Calculated properties

Compound; Symmetry; Case; Theory; Remark; Result; lab value
Rb2PdF6; Fm-3m; -3% biaxial strain in the (001) plane, other dimensions held; PBEsol+SOC; -; calculated E_g 2.1 eV; -
rhombohedral BaTiO3; -; -; GW (G0W0@PBEsol); -; calculated E_g 4.3 eV; BaTiO3 (P4mm): band gap = 3.3 eV (n-type)
SrTi2PbO6; P4/mmm; at 2 GPa; hybrid DFT (HSE06); -; calculated E_g 3.3 eV; Pb0.5Sr0.5TiO3 (alloy): optical gap = 3.55 eV (film)
Ba2SrTi3O9; Cm; -; DFT-PBEsol; -; "cell length a 5.623 angstrom; length of lattice vector b 16.82 angstrom; lattice parameter c 3.955 angstrom; density ρ 5.771 g cm⁻³; mean nearest-neighbour distance 2.066 angstrom; angle β between the conventional lattice vectors a and c 90.10 deg"; -
Cd3Hg2S3Se2; R3m; -1% biaxial strain in the (0001) plane; PET-MAD-S 1.6+D3(BJ) (machine-learned potential); -; "strain energy 1.335 meV per atom; mean biaxial stress (tension positive) -0.823 GPa"; -
LaAlO3; I4/mcm; -; DFT (r2SCAN); -; cell volume per atom 11 Å³ per atom; LaAlO3 (Pm-3m): volume = 11.11 Å³/atom (diffraction)
GaAl2P2As; Cm; -; HSE06@PBE; -; calculated E_g 2.3 eV; -
Li3LuV4O12; P1; -; PBE+U; -; magnetic moment 0.1 Bohr magnetons per atom; -
W3Re; Immm; -1.6% uniaxial strain along [010]; DFT (r2SCAN); -; "longest W–X distance (X = first-shell neighbor) 2.764 angstrom; mean lateral strain ε_lat 0.487 %"; -
rutile-type ZrO2; P4_2/mnm; -; DFT-PBEsol; -; cell volume per atom 13 Å³ per atom; ZrO2 (P21/c): volume = 11.72 Å³/atom (diffraction)
YGe2NbO8; I-4; -; HSE06@PBE; -; calculated minimum direct band gap 5.052 eV; -
SnGe; Pmma; -1.6% uniaxial strain along [100]; DFT-PBEsol; -; "longest Sn–X distance (X = first-shell neighbor) 2.776 angstrom; mean lateral strain ε_lat 0.512 %"; -
TiTe2; -; 2D sheet, +3.6% biaxial strain in its plane; CHGNet 0.3.0 (machine-learned potential); -; "strain energy 3.475 meV per atom; mean normal membrane stress (tension positive) 0.398 N/m"; -
cubic BaF2; -; -1% biaxial strain in the (110) plane; MACE-MPA-0 (machine-learned potential); -; cell volume per atom 21 Å³ per atom; unstrained BaF2 (Fm-3m): volume = 19.86 Å³/atom (diffraction)
WMoS2Se2; P-6m2; -; PBE+D3(BJ); without LO-TO splitting; highest optical phonon frequency at Γ 424 cm-1; -
MoS2; -; sheet, +4% biaxial strain in its plane; DFT-PBEsol; -; "mean nearest-neighbour distance 2.421 angstrom; thickness between the outermost atoms 3.038 angstrom; smallest first-neighbour distance of molybdenum 2.421 angstrom; longest Mo–X distance (X = first-shell neighbor) 2.421 angstrom"; -